monoclinic MgAg2GeTe4 in C2 was studied in MACE-MPA-0 (machine-learned potential), where its volume per atom equals 33 Å³/atom. rhombohedral RbGdS2 in R-3m was studied in PET-OMat-S+D3(BJ) (machine-learned potential), where its volume per atom equals 27 Å³/atom. In experiments on RbGdS2 (R-3m), the volume is 27.71 Å³/atom (293 K, diffraction). monoclinic In2Ga4Se3S3 in Cm was studied in PET-OMat-S+D3(BJ) (machine-learned potential), where its volume per atom equals 25 Å³/atom. cubic NiCu2Al in F-43m was studied in DFT (r2SCAN), where its volume per atom equals 12 Å³/atom. Si-II was studied in SCC-DFTB (tight binding), where its volume per atom equals 17 Å³/atom. In experiments on Si (Fd-3m), the volume is 20.02 Å³/atom (300 K, diffraction). Within PET-MAD-S 1.6 (machine-learned potential), B1 AgCl is found to have a volume per atom of 21 Å³/atom. As measured, it has a volume of 21.33 Å³/atom (diffraction). Within DFT (r2SCAN), CoAu in P4/mmm is found to have a volume per atom of 15 Å³/atom. Within DFT (PBEsol), SnSiO4 in Pc is found to have a volume per atom of 16 Å³/atom. alpha-SnO was studied in PBE+D3(BJ), where its volume per atom equals 17 Å³/atom. In experiments on SnO (P4/nmm), the volume is 17.46 Å³/atom (diffraction). FeAlGaF9 in P3m1 was studied in PET-OMat-S (machine-learned potential), where its volume per atom equals 14 Å³/atom. Within DFT (PBE), HfTiO4 in P21/m is found to have a volume per atom of 12 Å³/atom. rock-salt AlAs in Fm-3m was studied in DFT (PBEsol), where its volume per atom equals 18 Å³/atom. Experimentally, AlAs (F-43m) has a volume of 22.67 Å³/atom (diffraction). monoclinic TiSnSe4 in C2/m was studied in DFT (LDA), where its volume per atom equals 23 Å³/atom. Be4SeS3 in P-43m was studied in PET-OMat-S (machine-learned potential), where its volume per atom equals 15 Å³/atom. orthorhombic CsI3 in Pnma was studied in DFT (PBE), where its volume per atom equals 53 Å³/atom. In the lab, it shows a volume of 47.45 Å³/atom (diffraction). orthorhombic Ti2HfCN2 in Imm2 was studied in DFT (r2SCAN), where its volume per atom equals 11 Å³/atom.